compound, space group, system, expt., functional, remark, result
alpha-ThSi2-type Si₂Sr, -, "Ca incorporated on the Sr sublattice (Ca_Sr), on 1 of 10 sublattice sites", -, DFT-PBEsol, -, substitution energy 0.07 eV
wurtzite AsGa, -, "(112̄0) surface plane, slab thickness = 8.0 Å", "bulk AsGa (zincblende, F-43m): band gap 1.4 eV", DFT-r2SCAN, -, calculated smallest direct gap 1.969 eV
rock-salt MgSe, Fm3̄m, "(110) surface plane, slab thickness = 3.9 Å", -, DFT-PBE, -, ionization energy 5.32 eV
Hf3SSe5, P3m1, -, -, HSE06@PBE, -, calculated widest gap near the Fermi level 1.256 eV; calculated gap between filled and empty levels 1.256 eV
ZrCuSiAs, P4/nmm, -, -, PET-OMat-S (machine-learned potential), -, volume 16.3 Å³ per atom
scandium aluminum oxide ScAlO₃, R3m, "(112̄0) surface plane, slab thickness = 6.4 Å", -, DFT-PBEsol, -, calculated smallest direct gap 3.844 eV
lutetium fluoride LuF₃, P3̄m1, "(112̄0) surface plane, slab thickness = 5.8 Å", -, DFT-HSE06, -, calculated band gap 8.41 eV
RhPt intermetallic, P4/mmm, "(110) surface plane, slab thickness = 11.6 Å", -, DFT-PBEsol, -, mean distance to the nearest neighbour 2.684 Å; distance between the film's outermost nuclei 9.524 Å; shortest distance between two atoms 2.664 Å
lead tin oxide PbSnO₂, Imma, "ultrathin sheet, 2-layer slab", -, DFT (LDA), -, electron affinity 3.15 eV
ThCr2Si2-type As₂BaRu₂, -, "(101) surface plane, slab thickness = 3.9 Å", -, DFT-r2SCAN, -, electron affinity 4.18 eV
ordered Al₀.₇₅Ga₀.₂₅N, P4̄3m, -, -, DFT-r2SCAN, -, volume 10.7 Å³ per atom
GaAl2NAs2, Imm2, -, -, r²SCAN+D3(BJ), -, density of states within about 0.2 eV of the Fermi level 0.012 states/eV per atom
ordered Ga₀.₅Al₀.₅N, P3m1, "(112̄0) surface plane, slab thickness = 9.4 Å", -, rev-vdW-DF2, -, electron affinity 3.77 eV
CoCuGeSi, Pmn2₁, "(010) surface plane, slab thickness = 11.3 Å", -, DFT-PBE, -, density of states within about 0.2 eV of the Fermi level 0.599 states/eV per atom
Td-Te₂W, -, -, "formation enthalpy -38 kJ/mol, or -0.131 eV/atom (single crystal, 298.15 K, fluorine combustion calorimetry)", PET-OMat-S (machine-learned potential), doubtful: it includes the strain energy of another functional's geometry, formation energy -0.07 eV per atom
alpha-quartz GeO₂, P3₂21, "(0001) surface plane, slab thickness = 7.6 Å", -, HSE06@PBE, -, electron affinity 5.08 eV
ordered HfSe₀.₇₅S₁.₂₅, Cm, "ultrathin sheet, 3-layer slab", -, HSE06@PBE, -, calculated smallest direct gap 1.560 eV
lanthanum scandium oxide LaScO₃, R3̄c, -, LaScO3 (Pnma): volume 13.31 Å³/atom (diffraction), DFT-PBEsol, -, volume 13.1 Å³ per atom
AsCa₄I₂P, C2/m, "(010) surface plane, slab thickness = 10.9 Å", -, DFT-PBE, -, calculated band gap 1.17 eV
WHfSe4, Cm, "sheet, 1 layer", -, rev-vdW-DF2, -, work function 5.73 eV
ordered Sc₀.₂₅In₀.₅Al₀.₂₅N, Pmmm, -, -, DFT-PBEsol, -, formation energy -0.84 eV per atom
iron cobalt oxide FeCoO₄, P2/m, "ultrathin sheet, 2-layer slab", -, PBE+D3(BJ), -, magnetic moment 0.50 μB per atom
BaWO4, C2/c, "N substituting for O, 1 in 16", -, DFT-r2SCAN, -, net spin moment of the cell 1 μB
TaNbN, P4/nmm, "(100) surface, 6.2 Å film", -, MACE-MPA-0 (machine-learned potential), -, surface energy 2.03 J/m²
scandium indium nitride Sc₂InN₃, Immm, "Ge incorporated on the N sublattice (Ge_N) (site 1 of 2), on 1 of 15 sublattice sites", -, DFT-r2SCAN, -, lattice constant a 3.286 Å; lattice constant b 4.655 Å; lattice constant c 9.798 Å; mean distance from the doped site to its 6 nearest neighbours 2.530 Å; change in volume per atom 5.817 %
hafnium titanium vanadium nitride HfTiVN₃, P3m1, "O incorporated on the N sublattice (O_N) (next to 3 Hf and 3 Ti), 8.33% O substitution", -, DFT-r2SCAN, -, lattice constant a 3.077 Å; lattice constant c 7.324 Å; mean distance from the doped site to its 6 nearest neighbours 2.281 Å; change in volume per atom 0.516 %
Ti6CN5, P2/m, -, -, PET-MAD-S 1.6 (machine-learned potential), -, shear modulus (Hill average) 159.4 GPa; Young's modulus (Hill average) 394.2 GPa
Li2SnN2, P-3m1, "(11-20) surface, 8.1 Å film", -, DFT-HSE06, -, ionization energy 4.97 eV
MnP-type PdSi, -, "neutral Si vacancy (V_Si), 32-atom supercell", -, DFT-PBEsol, -, density of states within about 0.4 eV of the Fermi level 0.251 states/eV per atom
GeS, -, ultrathin sheet, -, DFT-r2SCAN, -, ionization energy 4.51 eV
Bi₅SbSeTe₅, P3m1, "neutral Sb interstitial (Sbᵢ), 36 atoms per supercell, pure elements as reference", -, PBE+D3(BJ), -, formation energy 2.15 eV
ordered Ge₀.₂₅Si₀.₇₅, P3m1, "P incorporated on the Si sublattice (P_Si) (next to 1 Ge and 3 Si), on 1 of 27 sublattice sites", -, DFT-r2SCAN, -, calculated widest gap near the Fermi level 0.424 eV; calculated gap between filled and empty levels 0.000 eV